DFT-r2SCAN run on Sr3In4Al2 [No. 8] finished: mean atomic volume = 28.2 Å³ per atom
DFT-r2SCAN run on TbB3O6 [No. 60] finished: mean atomic volume = 9.8 Å³ per atom [experimental value: TbB3O6 (C2/c): volume = 9.72 Å³/atom (293 K, diffraction)]
r²SCAN+U run on Ca2CrO4 [No. 62] finished: elastic shear modulus = 45 GPa, elastic modulus = 116 GPa
DFT-r2SCAN run on Ta24W7Bi [No. 225] finished: elastic shear modulus = 66 GPa, elastic modulus = 180 GPa
DFT-r2SCAN run on Sm2Mn2O7 [No. 227] finished: elastic shear modulus = 113 GPa, elastic modulus = 285 GPa
DFT-r2SCAN run on HfTaMn [No. 74] (remark: 43% if the elements aren't told apart) finished: surface area fraction of the dominant form on the equilibrium crystal shape = 22 %
the study of doping limits (r²SCAN, against HSE06's band edges) run on LaInS3 [No. 62] finished: p-type doping limit above the VBM = 0.31 eV, E_C − E_F at the n-type doping limit = 0.07 eV
DFT-r2SCAN run on Li2ZnSiTe4 [No. 121], (112) face finished: surface energy = 0.35 J/m^2